Relaxed structures from a DFT study of P on O's site in PbTiO3 (P4mm)

They can include metastable forms and reference structures, such as a clean host or a free molecule. Learned potentials proposed many of the starting structures, and made any amorphous part.

A periodic cell (O68PPb23Ti23, charge +1), relaxed in r2SCAN:
115
Lattice="-11.5269 3.8423 0 0 -11.5269 4.4826 -3.8423 7.6846 8.9651" pbc="T T T"
O -3.881 -1.849 1.64
O -9.565 -0.079 1.644
O -1.851 -0.039 1.557
O -5.872 0.044 1.65
O -11.591 1.691 1.726
O -3.854 1.911 1.697
O -7.862 2.09 1.728
P -10.141 4.122 1.758
Ti -9.618 -1.975 2.09
Ti -5.79 -1.916 2.105
Ti -1.94 -1.934 2.113
Ti -1.969 1.849 2.082
Ti -5.861 1.957 2.089
Ti -9.713 1.717 2.235
O -9.566 -5.598 3.776
O -1.954 1.825 3.837
O -5.837 1.922 3.84
O -1.919 -5.799 3.92
O -5.798 -5.746 3.9
O -9.61 -1.988 3.854
O -5.79 -1.95 3.867
O -1.958 -1.889 3.875
O -9.646 1.732 3.997
O -9.533 5.954 4.235
Pb -11.47 -3.797 4.513
Pb -7.636 -3.802 4.542
Pb -3.845 3.803 4.548
Pb -3.873 -7.686 4.592
Pb -7.813 -7.583 4.556
Pb -3.831 -3.841 4.601
Pb -11.576 -0.002 4.603
Pb -7.683 -0.021 4.577
Pb -3.846 -0.019 4.569
Pb -11.553 3.842 4.601
Pb -7.726 3.81 4.569
O -7.692 1.917 6.13
O -3.864 1.906 6.147
O -5.773 3.813 6.115
O -13.472 7.666 6.126
O -1.759 -7.784 6.191
O -5.797 -7.657 6.17
O -3.799 -5.861 6.185
O -1.97 -3.858 6.196
O -5.667 -3.847 6.195
O -9.695 -3.739 6.15
O -7.68 -1.964 6.192
O -11.525 -1.87 6.169
O -3.846 -1.893 6.16
O -9.587 -0.003 6.183
O -5.785 -0.015 6.161
O -11.553 1.895 6.186
O -13.456 3.836 6.182
O -9.614 3.838 6.152
O -11.55 5.784 6.19
O -7.673 5.775 6.195
O -7.614 -5.632 6.315
O -11.246 -6.096 6.392
Ti -5.794 5.707 6.532
Ti -1.883 -5.799 6.626
Ti -5.763 -1.927 6.64
Ti -1.941 -1.927 6.642
Ti -9.617 1.923 6.591
Ti -5.786 1.893 6.598
Ti -13.472 5.75 6.613
Ti -9.62 5.798 6.564
Ti -5.705 -5.76 6.686
Ti -9.602 -1.855 6.658
Ti -9.363 -5.395 6.955
O -5.736 5.712 8.318
O -9.621 5.781 8.346
O -13.511 9.576 8.324
O -5.713 -5.769 8.447
O -13.425 -1.949 8.383
O -9.608 -1.899 8.417
O -5.764 -1.911 8.399
O -13.477 1.912 8.399
O -9.59 1.919 8.353
O -5.8 1.915 8.357
O -13.47 5.779 8.37
Pb -3.839 -3.832 9.048
Pb -3.878 0.001 9.026
Pb -7.72 3.84 9.04
Pb -3.911 3.775 9.028
Pb -11.497 3.858 9.001
Pb -11.57 7.675 9.001
Pb -7.778 7.659 9.035
Pb -11.554 -3.806 9.1
Pb -11.521 0.013 9.063
Pb -7.704 0.031 9.088
Pb -7.641 -3.731 9.189
O -13.473 3.856 10.529
O -3.854 -5.764 10.612
O -3.857 -1.905 10.629
O -13.46 0.003 10.649
O -11.515 1.951 10.594
O -5.887 3.815 10.648
O -9.586 3.852 10.632
O -11.531 5.723 10.608
O -5.741 -3.825 10.689
O -11.54 -1.924 10.658
O -7.688 -1.878 10.743
O -9.642 0.014 10.658
O -5.762 0.009 10.659
O -7.711 1.883 10.659
O -3.874 1.936 10.65
O -9.595 -3.782 10.756
Ti -13.438 1.957 11.008
Ti -13.47 -1.932 11.054
Ti -5.748 -1.879 11.13
Ti -9.617 1.934 11.102
Ti -5.789 1.922 11.122
Ti -9.639 -1.879 11.165
O -5.67 -1.922 12.898
O -9.685 -1.843 12.932
Pb -4.053 -4.003 13.062

A periodic cell (O68PPb23Ti23, charge +3), relaxed in r2SCAN with forces of up to 0.14 eV/Å left:
115
Lattice="-11.5269 3.8423 0 0 -11.5269 4.4826 -3.8423 7.6846 8.9651" pbc="T T T"
O -1.901 -0.034 1.508
O -11.569 1.906 1.493
O -9.597 -0.071 1.646
O -5.835 0 1.626
O -7.758 2.05 1.592
O -3.874 -1.9 1.651
O -3.857 1.907 1.664
Ti -9.672 1.738 1.887
Ti -1.982 1.855 1.991
Ti -9.616 -2.006 2.115
Ti -5.787 -1.946 2.124
Ti -1.938 -1.94 2.074
Ti -5.81 1.908 2.085
O -9.69 2.012 3.636
O -1.884 1.832 3.742
O -1.889 -1.895 3.827
O -5.821 1.879 3.831
O -5.759 -5.777 3.915
O -1.881 -5.788 3.912
O -5.818 -1.966 3.886
O -9.595 -1.931 3.868
O -9.771 -5.944 4
O -9.64 5.747 4.18
Pb -7.399 -7.767 4.439
Pb -11.548 -3.658 4.522
Pb -7.693 -0.007 4.539
Pb -7.791 3.722 4.471
Pb -11.561 3.821 4.536
Pb -3.809 3.779 4.522
Pb -3.783 -7.65 4.573
Pb -7.581 -3.76 4.603
Pb -3.818 -3.836 4.606
Pb -3.825 -0.023 4.562
Pb -11.532 0.069 4.558
P -10.152 -6.796 5.35
O -5.778 3.769 6.011
O -5.756 -7.669 6.148
O -1.812 -7.734 6.127
O -11.252 -5.884 6.148
O -5.771 -0.01 6.126
O -9.599 0.053 6.118
O -7.713 1.915 6.123
O -3.844 1.901 6.133
O -7.709 5.739 6.067
O -3.796 -5.802 6.178
O -5.696 -3.835 6.182
O -1.934 -3.833 6.184
O -9.617 -3.677 6.195
O -11.515 -1.854 6.151
O -7.668 -1.9 6.166
O -3.829 -1.896 6.169
O -11.536 1.912 6.174
O -13.443 3.826 6.157
O -9.618 3.812 6.166
O -11.563 5.771 6.18
O -13.452 7.653 6.156
O -7.602 -5.65 6.394
Ti -5.863 5.625 6.396
Ti -9.645 5.746 6.508
Ti -1.888 -5.759 6.622
Ti -5.746 -1.909 6.639
Ti -5.788 1.876 6.56
Ti -13.469 5.715 6.632
Ti -5.707 -5.761 6.697
Ti -1.922 -1.925 6.66
Ti -9.598 -1.794 6.657
Ti -9.627 1.941 6.659
Ti -9.366 -5.336 6.957
O -5.9 5.557 8.203
O -5.777 1.922 8.326
O -9.616 5.763 8.302
O -13.421 -1.938 8.377
O -5.759 -1.901 8.398
O -9.616 -1.814 8.417
O -13.451 1.923 8.426
O -9.628 1.91 8.42
O -13.463 5.707 8.395
O -13.482 9.555 8.397
O -5.669 -5.779 8.464
Pb -4.331 7.275 8.49
Pb -3.855 -3.89 9.044
Pb -3.943 3.696 8.966
Pb -7.724 3.843 9.019
Pb -11.518 7.561 8.955
Pb -7.829 7.618 8.993
Pb -11.592 -3.833 9.088
Pb -7.643 -3.745 9.139
Pb -11.53 -0.014 9.076
Pb -7.687 0.038 9.08
Pb -3.867 -0.039 9.056
Pb -11.528 3.802 9.065
O -3.851 -5.798 10.641
O -5.782 -3.85 10.634
O -3.857 1.904 10.637
O -5.783 3.827 10.627
O -11.541 5.728 10.613
O -9.6 -3.807 10.68
O -11.551 -1.922 10.666
O -7.686 -1.897 10.677
O -3.841 -1.945 10.653
O -13.472 -0.018 10.668
O -9.635 0.012 10.677
O -5.755 0.002 10.666
O -11.571 1.903 10.742
O -7.69 1.909 10.683
O -13.48 3.773 10.718
O -9.623 3.836 10.659
Ti -13.477 -1.972 11.118
Ti -9.626 -1.914 11.076
Ti -5.765 -1.896 11.109
Ti -13.484 1.845 11.069
Ti -9.61 1.929 11.113
Ti -5.777 1.925 11.109
O -9.67 -1.853 12.865
O -5.716 -1.92 12.871

A periodic cell (O68PPb23Ti23, atomic moments summing to 0.6 μB), relaxed in r2SCAN:
115
Lattice="-11.5269 3.8423 0 0 -11.5269 4.4826 -3.8423 7.6846 8.9651" pbc="T T T"
O -9.611 -0.163 1.556
O -3.817 -1.909 1.667
O -5.739 -0.021 1.657
O -1.828 -0.004 1.671
O -3.851 1.918 1.689
O -11.499 1.765 1.779
O -7.72 1.75 1.795
P -9.608 3.844 1.836
Ti -9.604 -2.008 2.113
Ti -5.749 -1.925 2.125
Ti -1.888 -1.937 2.139
Ti -5.8 1.911 2.135
Ti -1.901 1.923 2.143
Ti -9.606 1.568 2.318
O -9.59 -5.702 3.819
O -5.827 -5.761 3.906
O -1.937 -5.779 3.913
O -9.606 -1.932 3.868
O -5.75 -1.936 3.887
O -1.925 -1.928 3.896
O -5.76 1.91 3.895
O -1.937 1.893 3.9
O -9.616 1.657 4.083
O -9.608 6.015 4.113
Pb -7.664 -7.682 4.432
Pb -3.857 -7.685 4.628
Pb -11.548 -3.801 4.583
Pb -7.678 -3.808 4.577
Pb -3.867 -3.846 4.608
Pb -11.583 -0.035 4.628
Pb -7.645 -0.033 4.617
Pb -3.846 -0.012 4.576
Pb -11.536 3.837 4.576
Pb -7.682 3.841 4.589
Pb -3.863 3.82 4.576
O -9.615 -3.684 6.086
O -13.449 3.828 6.148
O -9.61 3.841 6.103
O -5.877 -7.686 6.175
O -1.962 -7.674 6.185
O -3.884 -5.787 6.189
O -1.97 -3.852 6.193
O -5.738 -3.83 6.184
O -11.553 -1.906 6.233
O -7.675 -1.912 6.214
O -3.846 -1.908 6.172
O -9.603 -0.006 6.229
O -5.748 -0.006 6.182
O -11.546 1.903 6.184
O -7.67 1.911 6.159
O -3.852 1.91 6.156
O -5.759 3.837 6.174
O -11.537 5.767 6.173
O -7.67 5.767 6.181
O -13.471 7.668 6.15
O -11.506 -5.609 6.285
O -7.725 -5.604 6.296
Ti -5.762 -1.921 6.649
Ti -1.934 -1.924 6.628
Ti -9.608 1.923 6.577
Ti -5.766 1.912 6.623
Ti -13.458 5.742 6.602
Ti -9.607 5.786 6.575
Ti -5.761 5.761 6.623
Ti -5.811 -5.757 6.653
Ti -1.954 -5.772 6.653
Ti -9.61 -1.847 6.681
Ti -9.613 -5.42 6.83
O -9.596 1.947 8.341
O -9.6 5.739 8.341
O -13.459 9.558 8.313
O -5.774 -5.771 8.411
O -13.486 -1.923 8.412
O -9.602 -1.918 8.44
O -5.759 -1.913 8.409
O -13.464 1.914 8.387
O -5.774 1.909 8.384
O -13.46 5.723 8.354
O -5.714 5.762 8.391
Pb -3.868 -0.008 9.044
Pb -11.491 3.84 9.02
Pb -3.866 3.796 9.037
Pb -11.511 7.638 9.027
Pb -11.562 -3.808 9.103
Pb -7.654 -3.792 9.135
Pb -3.855 -3.839 9.06
Pb -11.519 0.012 9.057
Pb -7.694 0.017 9.092
Pb -7.684 3.839 9.063
Pb -7.686 7.682 9.086
O -3.862 -5.76 10.628
O -3.856 -1.913 10.642
O -13.457 0.001 10.627
O -11.511 1.928 10.607
O -13.444 3.82 10.575
O -9.577 3.838 10.634
O -5.788 3.818 10.648
O -11.503 5.726 10.634
O -9.607 -3.807 10.737
O -5.756 -3.83 10.692
O -11.529 -1.902 10.651
O -7.685 -1.899 10.717
O -9.62 0.013 10.655
O -5.776 -0.003 10.659
O -7.695 1.901 10.658
O -3.862 1.882 10.652
Ti -13.446 1.921 11.042
Ti -13.465 -1.936 11.054
Ti -9.615 -1.907 11.13
Ti -5.755 -1.901 11.13
Ti -9.611 1.932 11.105
Ti -5.772 1.917 11.115
O -9.672 -1.886 12.9
O -5.707 -1.907 12.898
Pb -3.89 -3.846 13.407

A periodic cell (O68PPb23Ti23, charge +2, atomic moments summing to 0.6 μB), relaxed in r2SCAN with forces of up to 0.12 eV/Å left:
115
Lattice="-11.5269 3.8423 0 0 -11.5269 4.4826 -3.8423 7.6846 8.9651" pbc="T T T"
O -1.841 -0.037 1.548
O -3.878 -1.857 1.638
O -9.546 -0.096 1.643
O -5.87 0.028 1.64
O -11.59 1.701 1.668
O -3.866 1.896 1.691
O -7.83 2.091 1.68
P -10.265 4.233 1.707
Ti -9.613 -2.005 2.094
Ti -5.788 -1.932 2.111
Ti -1.937 -1.939 2.099
Ti -9.697 1.687 2.092
Ti -5.853 1.937 2.089
Ti -2.001 1.854 2.064
O -9.579 -5.663 3.849
O -1.951 1.827 3.819
O -5.839 1.906 3.84
O -5.799 -5.791 3.905
O -1.909 -5.798 3.922
O -9.601 -1.993 3.855
O -5.793 -1.953 3.871
O -1.941 -1.896 3.862
O -9.653 1.808 3.851
O -9.529 5.917 4.214
Pb -7.598 -7.621 4.533
Pb -11.467 -3.773 4.515
Pb -7.63 -3.794 4.546
Pb -7.733 3.771 4.549
Pb -3.832 -7.673 4.587
Pb -3.829 -3.839 4.598
Pb -11.557 0.017 4.577
Pb -7.688 -0.022 4.562
Pb -3.847 -0.024 4.564
Pb -11.581 3.822 4.625
Pb -3.823 3.8 4.557
O -9.662 -3.715 6.15
O -7.699 1.912 6.124
O -5.778 3.799 6.098
O -1.785 -7.776 6.169
O -5.778 -7.66 6.16
O -3.797 -5.846 6.185
O -5.68 -3.852 6.205
O -1.956 -3.856 6.179
O -11.517 -1.873 6.159
O -7.676 -1.943 6.191
O -3.846 -1.901 6.159
O -9.594 0.017 6.152
O -5.782 -0.018 6.153
O -11.544 1.904 6.171
O -3.857 1.9 6.152
O -13.446 3.828 6.16
O -9.613 3.83 6.158
O -11.551 5.771 6.181
O -7.678 5.765 6.173
O -13.462 7.662 6.16
O -7.598 -5.667 6.314
O -11.268 -6.015 6.389
Ti -5.81 5.681 6.497
Ti -1.876 -5.793 6.618
Ti -5.764 -1.928 6.648
Ti -1.943 -1.941 6.636
Ti -9.616 1.927 6.617
Ti -5.786 1.879 6.591
Ti -13.473 5.74 6.623
Ti -9.622 5.782 6.551
Ti -5.685 -5.753 6.707
Ti -9.6 -1.834 6.661
Ti -9.319 -5.353 6.957
O -5.763 5.697 8.295
O -9.623 5.778 8.336
O -13.419 -1.951 8.374
O -9.612 -1.878 8.419
O -5.76 -1.913 8.408
O -13.475 1.902 8.391
O -9.595 1.907 8.376
O -5.798 1.906 8.351
O -13.462 5.742 8.38
O -13.522 9.582 8.395
O -5.695 -5.773 8.469
Pb -4.155 7.464 8.516
Pb -3.865 -0.03 9.044
Pb -3.938 3.737 9.005
Pb -11.512 3.822 9.021
Pb -7.724 3.831 9.039
Pb -11.539 7.619 8.976
Pb -7.794 7.633 9.021
Pb -11.568 -3.807 9.104
Pb -3.821 -3.844 9.064
Pb -11.538 0 9.075
Pb -7.693 0.025 9.088
Pb -7.636 -3.726 9.192
O -3.847 -5.776 10.647
O -11.522 1.933 10.633
O -13.472 3.824 10.58
O -9.584 3.838 10.645
O -5.878 3.809 10.638
O -11.528 5.706 10.605
O -9.598 -3.789 10.743
O -5.74 -3.836 10.699
O -11.549 -1.93 10.68
O -7.685 -1.888 10.741
O -3.85 -1.925 10.655
O -13.462 -0.016 10.681
O -9.644 0.006 10.659
O -5.755 0.001 10.675
O -7.706 1.874 10.668
O -3.866 1.93 10.653
Ti -13.471 -1.94 11.12
Ti -9.638 -1.885 11.146
Ti -5.744 -1.88 11.135
Ti -13.438 1.919 11.079
Ti -9.614 1.92 11.101
Ti -5.784 1.919 11.122
O -5.669 -1.938 12.905
O -9.705 -1.816 12.921

A periodic cell (O68PPb23Ti23, charge +5), relaxed in r2SCAN:
115
Lattice="-11.5269 3.8423 0 0 -11.5269 4.4826 -3.8423 7.6846 8.9651" pbc="T T T"
O -1.96 0.028 1.617
O -3.863 -1.868 1.677
O -9.549 0.036 1.698
O -5.868 0.057 1.704
O -11.532 2.025 1.678
O -3.875 2.007 1.695
O -7.713 2.233 1.668
O -9.372 3.886 1.738
Ti -9.592 -1.918 2.136
Ti -5.779 -1.903 2.077
Ti -1.956 -1.89 2.125
Ti -9.72 1.854 2.14
Ti -1.908 1.916 2.1
Ti -5.69 1.862 2.163
P -7.708 3.88 2.163
O -5.74 -5.801 3.783
O -1.931 -5.818 3.84
O -9.619 -5.765 3.915
O -9.581 -1.929 3.898
O -5.791 -1.95 3.855
O -1.923 -1.885 3.889
O -9.648 1.887 3.894
O -5.783 1.937 3.918
O -1.905 1.898 3.852
Pb -11.691 -3.648 4.401
Pb -7.525 -3.646 4.382
Pb -3.799 -7.677 4.456
Pb -3.767 -3.805 4.54
Pb -11.504 0.021 4.626
Pb -7.702 0.043 4.637
Pb -3.836 -0.013 4.623
Pb -3.878 3.797 4.591
Pb -11.585 3.759 4.66
Pb -7.698 3.768 4.901
Ti -9.691 -5.679 5.776
O -6.031 -7.675 6.137
O -1.885 -7.709 6.084
O -7.693 -6.031 6.112
O -3.843 -5.864 6.149
O -11.478 -5.839 6.137
O -5.814 -3.865 6.118
O -7.672 -1.919 6.133
O -13.447 7.649 6.127
O -9.499 -3.91 6.164
O -1.939 -3.89 6.207
O -11.511 -1.987 6.154
O -3.847 -1.971 6.188
O -9.642 -0.027 6.227
O -5.735 -0.016 6.242
O -11.552 1.879 6.215
O -3.832 1.893 6.21
O -13.436 3.807 6.191
O -11.515 5.758 6.185
O -5.721 3.822 6.296
O -7.716 5.797 6.33
O -7.695 1.83 6.375
O -9.694 3.824 6.415
Ti -1.898 -5.803 6.63
Ti -5.659 -5.681 6.582
Ti -9.584 -1.944 6.617
Ti -5.765 -1.912 6.638
Ti -13.439 5.743 6.634
Ti -5.782 5.762 6.649
Ti -1.944 -1.959 6.688
Ti -5.731 1.891 6.723
Ti -9.634 1.892 6.762
Ti -9.638 5.748 6.777
O -5.748 -5.744 8.335
O -13.462 9.59 8.323
O -13.422 -2.004 8.387
O -9.586 -1.958 8.379
O -5.797 -1.994 8.397
O -13.431 5.796 8.397
O -5.729 5.831 8.42
O -13.461 1.901 8.452
O -9.664 1.856 8.52
O -5.69 1.918 8.486
O -9.682 5.859 8.532
Pb -4.015 7.562 8.887
Pb -11.605 -3.866 9.046
Pb -7.61 -3.863 9.042
Pb -11.523 -0.047 8.976
Pb -7.671 -0.019 9.012
Pb -3.834 0.007 9.046
Pb -11.545 3.845 9.046
Pb -3.851 3.806 9.019
Pb -11.57 7.662 8.977
Pb -7.699 7.709 9.013
Pb -3.851 -3.873 9.053
Pb -7.661 3.872 9.059
O -3.864 -5.766 10.647
O -9.623 -3.92 10.594
O -5.758 -3.864 10.624
O -7.668 -1.97 10.567
O -11.534 -1.932 10.623
O -3.836 -1.949 10.636
O -5.752 -0.008 10.64
O -7.662 1.925 10.585
O -9.607 3.864 10.62
O -5.764 3.884 10.645
O -11.547 5.75 10.648
O -13.427 -0.003 10.675
O -9.65 -0.033 10.652
O -11.556 1.9 10.686
O -3.824 1.948 10.654
O -13.469 3.831 10.661
Ti -13.498 -1.965 11.047
Ti -9.562 -2.032 10.96
Ti -13.466 1.932 11.009
Ti -5.754 1.939 11.022
Ti -9.558 1.952 10.978
Ti -5.753 -1.922 11.053
Pb -11.334 -0.095 12.585
O -9.628 -1.934 12.734
O -5.787 -1.926 12.818

A periodic cell (O68PPb23Ti23, charge +4, atomic moments summing to 0.7 μB), relaxed in r2SCAN with forces of up to 0.14 eV/Å left:
115
Lattice="-11.5269 3.8423 0 0 -11.5269 4.4826 -3.8423 7.6846 8.9651" pbc="T T T"
O -1.993 0.033 1.607
O -3.852 -1.904 1.668
O -9.597 -0.009 1.736
O -5.808 0.011 1.676
O -3.892 2.047 1.704
O -11.452 2.136 1.698
P -7.825 3.838 1.743
O -7.729 2.072 1.768
Ti -9.592 -1.978 2.133
Ti -5.779 -1.944 2.114
Ti -1.935 -1.887 2.11
Ti -1.915 1.911 2.112
Ti -9.684 1.749 2.195
Ti -5.702 1.813 2.178
O -9.555 -5.822 3.828
O -5.79 -5.799 3.822
O -1.915 -5.814 3.882
O -9.576 -2.005 3.895
O -5.798 -1.988 3.876
O -1.946 -1.923 3.868
O -5.734 1.834 3.928
O -9.659 1.875 3.941
O -1.922 1.896 3.86
O -9.649 5.793 3.943
Pb -3.754 -7.687 4.456
Pb -11.529 -3.792 4.527
Pb -7.641 -3.779 4.499
Pb -3.814 -3.816 4.56
Pb -11.548 -0.005 4.622
Pb -7.673 0.005 4.613
Pb -3.831 -0.014 4.606
Pb -11.554 3.828 4.603
Pb -3.847 3.819 4.577
Pb -7.695 3.84 4.745
O -1.834 -7.726 6.116
O -11.445 -5.939 6.182
O -3.885 -5.935 6.19
O -5.792 -3.866 6.18
O -1.974 -3.894 6.181
O -9.585 -3.834 6.226
O -3.859 -1.957 6.165
O -11.512 -1.933 6.185
O -7.682 -1.94 6.161
O -9.6 0.003 6.2
O -5.764 -0.007 6.213
O -11.552 1.881 6.206
O -7.682 1.918 6.209
O -3.837 1.911 6.182
O -13.458 3.823 6.198
O -9.62 3.841 6.192
O -5.749 3.845 6.203
O -11.54 5.769 6.185
O -7.685 5.77 6.202
O -13.456 7.67 6.158
O -7.715 -5.913 6.25
O -6.191 -7.691 6.374
Ti -1.904 -5.805 6.629
Ti -5.769 -1.899 6.643
Ti -1.939 -1.936 6.648
Ti -9.618 1.924 6.643
Ti -5.743 1.923 6.638
Ti -13.45 5.75 6.631
Ti -9.627 5.783 6.607
Ti -5.756 5.787 6.603
Ti -5.694 -5.671 6.669
Ti -9.67 -5.595 6.682
Ti -9.585 -1.869 6.654
O -13.41 9.677 8.323
O -5.734 -5.698 8.419
O -13.453 -1.967 8.381
O -9.58 -1.896 8.408
O -5.764 -1.919 8.399
O -13.465 1.911 8.406
O -9.609 1.933 8.403
O -5.698 1.963 8.405
O -13.438 5.81 8.394
O -9.651 5.826 8.377
O -5.727 5.829 8.38
Pb -3.838 -3.83 9.045
Pb -11.52 0.009 8.954
Pb -7.666 0.024 9.038
Pb -3.855 0.01 9.032
Pb -11.521 3.835 9.012
Pb -3.875 3.801 8.998
Pb -7.661 3.866 9.028
Pb -11.513 7.616 8.956
Pb -7.702 7.663 8.996
Pb -11.546 -3.837 9.065
Pb -7.664 -3.832 9.068
O -3.849 -5.758 10.64
O -9.61 -3.839 10.649
O -11.529 -1.893 10.623
O -7.668 -1.911 10.639
O -3.851 -1.907 10.637
O -13.432 -0.002 10.616
O -9.585 0.017 10.604
O -5.76 0.025 10.648
O -11.518 1.909 10.609
O -3.821 1.935 10.639
O -7.646 1.985 10.625
O -13.439 3.84 10.624
O -9.61 3.863 10.606
O -5.688 3.9 10.636
O -11.532 5.773 10.618
O -5.751 -3.825 10.672
Ti -13.488 -1.956 11.039
Ti -9.572 -1.936 11.034
Ti -13.478 1.945 11.026
Ti -9.559 1.956 11.023
Ti -5.762 -1.9 11.075
Ti -5.736 1.94 11.076
Pb -11.556 0.01 12.533
O -9.646 -1.864 12.802
O -5.757 -1.899 12.852
Pb -3.96 -3.835 13.382

A periodic cell (O68PPb23Ti23, charge +7), relaxed in r2SCAN:
115
Lattice="-11.5269 3.8423 0 0 -11.5269 4.4826 -3.8423 7.6846 8.9651" pbc="T T T"
O -3.869 -1.891 1.643
O -1.977 0.014 1.582
O -11.543 2.02 1.646
O -9.526 0.016 1.673
O -5.855 0.025 1.684
O -3.87 2.021 1.693
O -7.712 2.265 1.88
O -9.325 3.884 1.96
Ti -9.583 -1.944 2.12
Ti -5.77 -1.942 2.077
Ti -1.976 -1.912 2.101
Ti -9.758 1.801 2.147
Ti -1.908 1.909 2.086
Ti -5.647 1.798 2.194
P -7.708 3.867 2.167
O -1.912 -5.83 3.838
O -1.908 1.896 3.838
O -5.745 -5.82 3.856
O -5.789 -1.984 3.854
O -9.561 -1.948 3.881
O -1.957 -1.928 3.865
O -9.71 1.806 3.898
O -5.707 1.838 3.943
O -9.564 -5.805 3.995
Pb -3.741 -7.69 4.438
Pb -11.673 -3.645 4.384
Pb -7.513 -3.642 4.399
Pb -3.76 -3.819 4.546
Pb -3.813 3.792 4.541
Pb -3.812 -0.05 4.592
Pb -11.525 -0.002 4.592
Pb -7.686 -0.001 4.568
Pb -11.604 3.755 4.566
Pb -7.637 3.742 4.826
Ti -9.704 -5.667 5.845
O -7.71 5.688 6.021
O -1.849 -7.72 6.08
O -11.487 -1.982 6.144
O -7.66 -1.935 6.142
O -7.675 1.934 6.123
O -9.559 3.829 6.058
O -5.79 3.816 6.089
O -11.484 5.71 6.138
O -13.389 7.645 6.128
O -11.465 -5.886 6.153
O -3.824 -5.894 6.197
O -9.499 -3.919 6.199
O -5.809 -3.87 6.171
O -1.929 -3.897 6.208
O -3.846 -1.976 6.189
O -9.594 -0.017 6.199
O -5.752 -0.016 6.233
O -11.544 1.91 6.178
O -3.812 1.932 6.199
O -13.448 3.804 6.172
O -6.091 -7.676 6.409
O -7.696 -6.057 6.395
Ti -5.754 5.787 6.512
Ti -1.866 -5.807 6.636
Ti -9.569 -1.925 6.616
Ti -9.645 1.883 6.61
Ti -5.693 1.873 6.622
Ti -13.419 5.726 6.61
Ti -9.63 5.751 6.647
Ti -5.606 -5.652 6.672
Ti -1.938 -1.956 6.67
Ti -5.75 -1.907 6.655
O -5.784 5.82 8.289
O -5.663 -5.688 8.424
O -13.369 -2.006 8.396
O -5.757 -1.961 8.415
O -9.594 -1.927 8.376
O -13.444 1.898 8.433
O -9.626 1.916 8.367
O -5.713 1.948 8.387
O -13.382 5.782 8.373
O -9.628 5.768 8.406
O -13.392 9.598 8.354
Pb -4.074 7.551 8.833
Pb -11.569 7.566 8.933
Pb -11.587 -3.831 9.022
Pb -7.603 -3.809 8.978
Pb -11.487 -0.017 8.966
Pb -7.668 0.013 9.002
Pb -3.821 -0.001 9.036
Pb -11.528 3.803 9.038
Pb -7.673 3.838 9.008
Pb -3.873 3.78 8.983
Pb -7.709 7.672 8.978
Pb -3.778 -3.835 9.057
O -9.568 -3.91 10.606
O -5.775 -3.85 10.615
O -11.506 -1.916 10.649
O -7.659 -1.927 10.562
O -5.729 0.008 10.616
O -7.659 1.918 10.602
O -3.81 1.951 10.627
O -9.605 3.837 10.628
O -5.753 3.873 10.609
O -11.529 5.733 10.61
O -3.838 -5.801 10.663
O -3.808 -1.952 10.67
O -13.401 -0.008 10.725
O -9.646 -0.012 10.661
O -11.539 1.883 10.718
O -13.448 3.808 10.683
Ti -9.536 -2.01 10.983
Ti -5.745 -1.9 11.031
Ti -5.747 1.937 11.018
Ti -13.469 -1.98 11.075
Ti -13.447 1.926 11.076
Ti -9.545 1.949 11.056
Pb -11.362 -0.135 12.551
O -9.612 -1.895 12.759
O -5.79 -1.908 12.801
